Simulation summary

According to PBEsol, Ba2Ir3Pt (R-3m) has a V/N of 19.8 Å^3/atom.
According to r2SCAN, tetragonal LaCdSi (I41md) has a V/N of 25.2 Å^3/atom.
At the PET-OMat-S (machine-learned potential) level, orthorhombic CdZn2SeTe2 (C222) shows a V/N of 26.5 Å^3/atom.
According to rev-vdW-DF2, hexagonal WNbSe4 (P-6m2) has a V/N of 21.2 Å^3/atom.
When USb2O6 (C2/m) is measured, the volume is 14.96 Å³/atom (diffraction). According to r2SCAN+D3(BJ), monoclinic USb2O6 (C2/m) has a V/N of 14.8 Å^3/atom.
At the r2SCAN+SOC level, cubic Nb3S (Pm-3n) shows a V/N of 16.1 Å^3/atom.
According to r2SCAN+rVV10, orthorhombic Mo2CoCu (Pmm2) has a V/N of 13.0 Å^3/atom.
At the PBEsol level, cubic TiCo (Pm-3m) shows a V/N of 12.7 Å^3/atom.
According to PBEsol, cubic Sc2RuLi (Fm-3m) has a V/N of 16.8 Å^3/atom.
According to HSE06, Hf2CSe (R3m) has a V/N of 15.8 Å^3/atom.
At the PET-OMat-S (machine-learned potential) level, cubic HfNi4Ag (F-43m) shows a V/N of 13.1 Å^3/atom.
When MgGeO3 (C2/c) is measured, the volume is 10.88 Å³/atom (293 K, diffraction). At the PBEsol level, post-perovskite magnesium metagermanate shows a V/N of 9.2 Å^3/atom.
In experiments on SrTiO3 (Pm-3m), the volume is 11.85 Å³/atom (diffraction). At the HSE06 level, cubic SrTiO3 (Pm-3m) shows a V/N of 11.8 Å^3/atom.
At the r2SCAN level, tetragonal HfTiW4N2 (P4mm) (1 + 1 superlattice) shows a V/N of 13.4 Å^3/atom.
At the PBEsol level, rhombohedral V2Ru3Ge2 (R3m) shows a V/N of 14.3 Å^3/atom.
At the r2SCAN level, tetragonal ZrSnSi2O8 (I-4) (1 + 1 superlattice) shows a V/N of 9.8 Å^3/atom.